Y2Al5InN8 (space group R-3m) by PBEsol -> mean atomic volume 10.3 A^3/atom
orthorhombic ordered In0.5Al0.25Ga0.25P0.5As0.5 (space group Fmm2) by PBEsol -> mean atomic volume 24.0 A^3/atom
trigonal CGeSi6 (space group P3m1) by PBE -> mean atomic volume 18.3 A^3/atom
cubic cadmium telluride by MACE-MPA-0 (machine-learned potential) -> mean atomic volume 36.8 A^3/atom; vs measured: volume = 34.01 Å³/atom (diffraction)
cubic ordered Si0.625Ge0.375 (space group P-43m) by PBEsol -> mean atomic volume 20.9 A^3/atom
rhombohedral dibarium nitride (Ba2N) (space group R-3m) by AM05 -> mean atomic volume 32.6 A^3/atom; vs measured: volume = 35.03 Å³/atom (293 K, diffraction)
BN (space group F-43m) by PBE -> mean atomic volume 6.0 A^3/atom; vs measured: volume = 5.91 Å³/atom (diffraction)
hexagonal FeSc6Sb2 (space group P-62m) by PBEsol -> mean atomic volume 21.0 A^3/atom; vs measured: volume = 21.81 Å³/atom (diffraction)
CrB (space group Cmcm) by PBEsol -> mean atomic volume 8.1 A^3/atom; vs measured: volume = 8.50 Å³/atom (diffraction)
trigonal Mg2CaSb2 (space group P-3m1) by PBEsol -> mean atomic volume 27.9 A^3/atom; vs measured: volume = 28.51 Å³/atom (diffraction)
monoclinic Ni3CoMoV (space group C2) by PET-OMat-S (machine-learned potential) -> mean atomic volume 11.8 A^3/atom
Ba6SnSiO10 (space group I-42m) by rigid-ion Morse (force field) -> mean atomic volume 17.9 A^3/atom
SiGe (space group P21) by SevenNet-l3i5 (machine-learned potential) -> mean atomic volume 23.7 A^3/atom
orthorhombic ordered Mg0.5Cd0.5B2H8 (space group Cmm2) by r2SCAN -> mean atomic volume 8.9 A^3/atom
delta1-molybdenum mononitride by PBEsol -> mean atomic volume 9.9 A^3/atom; vs measured: MoN (P63mc): volume = 10.01 Å³/atom (diffraction)
monoclinic ordered Sn0.5Si0.5O2 (space group Pc) by r2SCAN -> mean atomic volume 16.5 A^3/atom
iron pyrite (FeS2) by PET-OMat-S (machine-learned potential) -> mean atomic volume 13.0 A^3/atom; vs measured: volume = 13.25 Å³/atom (diffraction)
Sn2SSe (space group R-3m) by PBEsol -> mean atomic volume 24.9 A^3/atom
ZrO2 (space group P42/nmc) by vdW-DF -> mean atomic volume 12.0 A^3/atom; vs measured: volume = 11.13 Å³/atom (diffraction)
tetragonal ordered CuAl0.5Ga0.5Se2 (space group I-4) by MACE-MPA-0 (machine-learned potential) -> mean atomic volume 22.5 A^3/atom
beta-AlGaO3 by PBE -> mean atomic volume 10.2 A^3/atom
orthorhombic Sn4Pt (space group Ccce) by PBE -> mean atomic volume 25.3 A^3/atom; vs measured: volume = 23.39 Å³/atom (diffraction)
cubic In4PN3 (space group P-43m) by r2SCAN -> mean atomic volume 17.8 A^3/atom
α-quartz-type gallium arsenate by PBEsol -> mean atomic volume 13.8 A^3/atom; vs measured: volume = 13.61 Å³/atom (173 K, diffraction)
TiMoCo2Si2 (space group Pmc21) by PBEsol -> mean atomic volume 12.4 A^3/atom
galena (lead sulfide) (space group Fm-3m) by SevenNet-l3i5 (machine-learned potential) -> mean atomic volume 27.1 A^3/atom; vs measured: volume = 25.86 Å³/atom (120 K, diffraction)
orthorhombic Zn2Mg5Se7 (space group Immm) by r2SCAN -> mean atomic volume 20.0 A^3/atom
tetragonal Cd4YSbS2O2 (space group P4/mmm) by MACE-MPA-0 (machine-learned potential) -> mean atomic volume 22.0 A^3/atom
tetragonal ordered Al0.5Ga0.5P (space group P-4m2) by r2SCAN -> mean atomic volume 20.4 A^3/atom
Al2B2P3N (space group Fmm2) by r²SCAN+D3(BJ) -> mean atomic volume 13.4 A^3/atom
In2S2Se (space group C2) by PET-OMat-S (machine-learned potential) -> mean atomic volume 24.2 A^3/atom
orthorhombic AlGa3Sb3Bi (space group Pmm2) by PBEsol -> mean atomic volume 29.5 A^3/atom